With GGA-PBE, we obtain for lanarkite-type dilead molybdate a mean atomic volume of 18.7 Å3/atom. Experiment gives Pb2MoO5 (C2/m) a volume of 16.98 Å³/atom (diffraction).

Calculations on CTi$_{2}$O$_{6}$ (C222, #21) with PBE0 yield a calculated electronic band gap of 5.48 eV.